Compound  System  Theory  Volume [Å³ per atom]  observed
kesterite-type Cu2ZnSnS4  (001) in-plane biaxial strain of +2%  r²SCAN  20.1  unstrained Cu2ZnSnS4 (I-4): volume 20.02 Å³/atom (293 K, diffraction)